CaRuO3 in I4/mcm by HSE06 => theoretical band gap 0.00 eV [measured: CaRuO3 (Pnma): band gap = 0 eV (a metal, no gap)]
ordered Ge<sub>0.5</sub>Sn<sub>0.5</sub>O<sub>2</sub> in Cmmm, orthorhombic by LDA => theoretical band gap 0.66 eV
NbTaV<sub>2</sub>As<sub>4</sub>Br<sub>4</sub>, two-dimensional crystal by optB86b-vdW => theoretical band gap 0.00 eV
B3Sb2As in Imm2, (100) surface, 5.4 Å film by r2SCAN => theoretical band gap 0.00 eV
ordered Mg<sub>0.5</sub>Cd<sub>0.5</sub>Se in R3m, rhombohedral by HSE06@PBE => theoretical band gap 2.14 eV
BiMgK in P4/nmm, tetragonal, (100) surface plane, film 12.2 angstroms in thickness by r2SCAN => theoretical band gap 0.81 eV [measured: bulk BiMgK (P4/nmm): band gap = 0.02 eV (single crystal, 5.2 K, scanning tunnelling spectroscopy)]
sulvanite VCu<sub>3</sub>S<sub>4</sub> in P-43m, cubic by r2SCAN => theoretical band gap 1.21 eV [measured: band gap = 1.3 eV (infrared absorption edge)]
ordered Al<sub>0.75</sub>In<sub>0.25</sub>N in Cm, monoclinic, (010) surface plane, film 6.4 angstroms in thickness by PBEsol => theoretical band gap 1.79 eV
MoNbSe<sub>4</sub> in Pmmn, orthorhombic, two-dimensional crystal, 4L by PBE+D3(BJ) => theoretical band gap 0.00 eV
wurtzite HgS, (11-20) surface plane, film 10.4 angstroms in thickness by HSE06 (remark: doubtful: the cells may differ in a second way, such as a distortion that only some of them made, so their differences needn't come from the stated change) => theoretical band gap 1.97 eV [measured: bulk HgS (α (trigonal)): band gap = 2.0 eV]
Mo<sub>6</sub>Ti in C2/m, monoclinic by r2SCAN => theoretical band gap 0.00 eV
Ga<sub>2</sub>AlIn<sub>3</sub>N<sub>6</sub> in P31m, trigonal by PBE+D3(BJ) => theoretical band gap 0.53 eV
InSc<sub>2</sub>Y<sub>3</sub>N<sub>6</sub> in P2/m, monoclinic by HSE06 => theoretical band gap 1.60 eV
ordered AlP<sub>0.4</sub>As<sub>0.6</sub> in Imm2, orthorhombic, (100) surface plane, film 5.9 angstroms in thickness by HSE06@PBE => theoretical band gap 0.90 eV
MoReS4 in C2/m by r²SCAN+rVV10 => theoretical band gap 0.00 eV
Sn<sub>2</sub>CuAu in Pnnm, orthorhombic by PBE+D3 => theoretical band gap 0.00 eV
AlInS<sub>3</sub> in R-3, rhombohedral by HSE06@PBE => theoretical band gap 2.17 eV
SnInCuGeO<sub>6</sub> in R3, rhombohedral by r2SCAN => theoretical band gap 0.00 eV
B<sub>2</sub>NP in R3m, rhombohedral by HSE03 => theoretical band gap 0.80 eV
ordered Mg<sub>0.4</sub>Zn<sub>0.6</sub>Te in R3m, rhombohedral by HSE06+D3(BJ)-ATM => theoretical band gap 2.43 eV
rock-salt YN in Fm-3m, cubic, (110) surface plane, film 10.3 angstroms in thickness by HSE06 => theoretical band gap 1.52 eV [measured: bulk YN (Fm-3m): band gap = 1.5 eV]
SiO<sub>2</sub> in I-4, tetragonal, (110) surface plane, film 6.3 angstroms in thickness by PBE0@PBE => theoretical band gap 6.04 eV [measured: bulk SiO2 (phase not stated): band gap = 9.0 eV (300 K)]
AlIn<sub>2</sub>Sb<sub>3</sub> in P3m1, trigonal, (11-20) surface plane, film 9.1 angstroms in thickness by HSE06@PBE => theoretical band gap 1.26 eV
NbAsO5 in P4/nmm by r²SCANh => theoretical band gap 4.63 eV
In2SbBi, (11-20) film, about 7 Å thick ({110} on the underlying cubic axes), with As for the outermost Bi by HSE06 => theoretical band gap 0.80 eV
CdS, (11-20)-oriented slab, approximately 8 Å thick, with Se on the outermost S sites by PBE => theoretical band gap 1.78 eV
theta-Al<sub>2</sub>O<sub>3</sub> in C2/m, monoclinic, (100) surface plane, film 11.6 angstroms in thickness by PBEsol => theoretical band gap 4.27 eV [measured: bulk Al2O3 (θ, C2/m): band gap = 7.4 eV]
Mg2PCl in P-6m2, (11-20) surface, 9.0 Å film by PBE0@PBE => theoretical band gap 3.35 eV
Ni<sub>2</sub>CaSi in P6<sub>3</sub>/mmc, hexagonal, (10-10) surface plane, film 6.8 angstroms in thickness by PBE => theoretical band gap 0.00 eV
ordered Sc<sub>0.5</sub>In<sub>0.5</sub>N, (110)-oriented slab, approximately 9 Å thick, {100} in cubic notation, with aluminum replacing the outermost scandium by PBEsol => theoretical band gap 0.18 eV
SnF<sub>2</sub> in P4<sub>1</sub>2<sub>1</sub>2, tetragonal by r²SCAN+rVV10 => theoretical band gap 3.59 eV
Te2GeO6 in P21/c, (010) surface, 6.9 Å film by PBEsol => theoretical band gap 2.63 eV